Simulation summary

intermetallic Ba2SrPd in Immm, Cd atom occupying a Pd lattice site, with 20% cadmium; r²SCAN+SOC; average DOS within approximately ±0.4 eV of the Fermi level: 0.915 states/eV per atom
Na2Li2IrO4 in C2/m, (001) surface, 18.0 Å film; MACE-MPA-0 (machine-learned potential); surface energy per unit area: 0.35 J/m²
intermetallic MnPd in P4/mmm; DFT-LDA (remark: not the ground state); average DOS within approximately ±0.4 eV of the Fermi level: 0.675 states/eV per atom; spin polarization near the Fermi level: -43.95 %; highest spin moment of any atom: 3.652 μ_B; magnetocrystalline anisotropy energy (MAE, easy axis positive): 0.005 meV per atom; volumetric magnetocrystalline anisotropy K_mc (positive for easy axis, negative for easy plane): 0.061 MJ/m³; orbital contribution to the magnetic moment of the most magnetic element: 0.022 μ_B; vs measured: MnPd (CuAuI type, P4/mmm): ordered moment 4.4 μB (for Mn, 298 K, neutron diffraction)
ZrPdAg in I4mm; r2SCAN meta-GGA; formation energy per atom: -0.48 eV/atom
WAl4 in Cm, In substituting for W (11-fold site), 1 in 9; r2SCAN meta-GGA; average DOS within approximately ±0.4 eV of the Fermi level: 0.248 states/eV per atom
intermetallic RuPdZnGa in F-43m; PET-MAD-S 1.6 (machine-learned potential) (remark: without LO-TO splitting); highest phonon wavenumber at q = 0 (without LO–TO splitting): 214 cm^-1
intermetallic Ca2PtPd3Al4 in P-4m2, neutral Ca antisite on the Al site (site 3 of 3), 40-atom supercell; r²SCAN+rVV10; average DOS within approximately ±0.4 eV of the Fermi level: 0.429 states/eV per atom
intermetallic Ti3Ir2Pd in P4/mmm, neutral Pd antisite on the Ir site, 24-atom supercell; DFT-LDA; average DOS within approximately ±0.4 eV of the Fermi level: 1.077 states/eV per atom
cobalt phosphosulfide (CoPS) in Pmn21, (100) slab, 13.4 Å thick; r²SCAN+rVV10; E_vac − E_F: 5.10 eV
SrAg4 in I4/mmm; r2SCAN meta-GGA; average DOS within approximately ±0.4 eV of the Fermi level: 0.338 states/eV per atom
C2NZr3, (10-10) surface slab, ~8 Å thick ({211} of the parent cubic lattice), outermost C replaced by B; GGA-PBEsol; average nearest-neighbor distance ⟨d_NN⟩: 2.238 Å; z_max − z_min of the atomic positions: 7.867 Å; nearest-neighbor distance between a substituted site and the rest of the film: 2.313 Å
AgBiF2S in Cmcm, (110) slab, 11.0 Å thick; HSE03; electron affinity: 3.04 eV
intermetallic Rh4PdGa5 in P4/mmm, (101) slab, 11.6 Å thick; DFT-LDA; E_vac − E_F: 4.22 eV
intermetallic Mg2WRh3 in P4/mmm; r2SCAN meta-GGA; average DOS within approximately ±0.4 eV of the Fermi level: 0.578 states/eV per atom
Mn4GeS8 in F-43m; r2SCAN meta-GGA; lattice constant a: 9.978 Å; density ρ: 3.670 g/cm³; average nearest-neighbor distance ⟨d_NN⟩: 2.341 Å; closest atom–atom distance: 2.305 Å
intermetallic NiAg4Al5 in Pm, In atom occupying an Al lattice site (site 1 of 5), site fraction 1/20; HSE06 hybrid DFT; average DOS within approximately ±0.4 eV of the Fermi level: 0.213 states/eV per atom
magnesium rhodium zinc germanide (MgRh4Zn2Ge) in P4/mmm; HSE12s; calculated energy band gap: 0.00 eV
vanadium niobium tantalum carbide (VNb2TaC4) in R-3m, B atom occupying a C lattice site (next to 3 Nb and 3 Ta), site fraction 1/16; MACE-MPA-0 (machine-learned potential); ΔE_sub: -0.10 eV
ordered HgS0.4Te0.6 in I-4m2, (100) slab, 4.4 Å thick; HSE06 hybrid DFT (remark: doubtful: the cells may differ in a second way, such as a distortion that only some of them made, so their differences needn't come from the stated change); electron affinity: 3.90 eV
InGa2As3 in Pmm2, Be substituting for Ga (site 1 of 3), 1 in 8; HSE06 hybrid DFT; calculated largest gap near E_F: 0.995 eV; calculated gap between the highest occupied and lowest unoccupied levels: 0.000 eV
AuSbSrTe3 in P21/m, (010) slab, 11.0 Å thick; HSE06 hybrid DFT; electron affinity: 3.71 eV
thallium lanthanum copper chloride (TlLaCu2Cl6) in R-3; PET-MAD-S 1.6 (machine-learned potential); θ_D from the mean sound velocity: 86.68 K
calcium platinum phosphide (CaPtP) in Pmc21, (110) slab, 11.5 Å thick; rev-vdW-DF2; electron affinity: 3.69 eV
diyttrium carbide (Y2C) in P-3m1, (11-20) slab, 7.1 Å thick; r2SCAN meta-GGA; E_vac − E_F: 2.78 eV; vs measured: Y2C (R-3m): work function 2.9 eV (polycrystal, photoelectron spectroscopy)
intermetallic Sc6RuCo in I4/mmm; r2SCAN meta-GGA (remark: doubtful); V/N: 20.7 A^3/atom
intermetallic MgNi2Cu3 in R-3m, (0001) slab, 18.8 Å thick; r2SCAN meta-GGA; average nearest-neighbor distance ⟨d_NN⟩: 2.487 Å; film thickness measured between the outermost atomic centers: 17.49 Å; closest atom–atom distance: 2.429 Å
strontium mercury germanide (Sr2HgGe) in Fm-3m, (110) slab, 5.5 Å thick; PET-OMAD-S (machine-learned potential); surface energy per unit area: 0.48 J/m²
strontium zinc fluoride (SrZn2F6) in P-31m, (11-20) slab, 10.6 Å thick; GGA-PBEsol; electron affinity: 3.42 eV
intermetallic AuGa in Pnma; GGA-PBEsol; average DOS within approximately ±0.4 eV of the Fermi level: 0.249 states/eV per atom
intermetallic YIn6, (100) surface slab, ~10 Å thick, outermost In replaced by Zn; GGA-PBEsol; average DOS within approximately ±0.2 eV of the Fermi level: 0.660 states/eV per atom
intermetallic MgIn2Ga2 in P4/mbm, Hg atom occupying an In lattice site, site fraction 1/12; HSE06 hybrid DFT (remark: doubtful: it includes the strain energy of another functional's geometry); ΔE_sub: 0.10 eV
ordered TlAl0.5Ga0.5Se2 in I-42m; GGA-PBEsol (remark: doubtful: the gap is so narrow that the bands may be inverted); harmonic average of the effective mass of holes over crystal directions: 0.474 m₀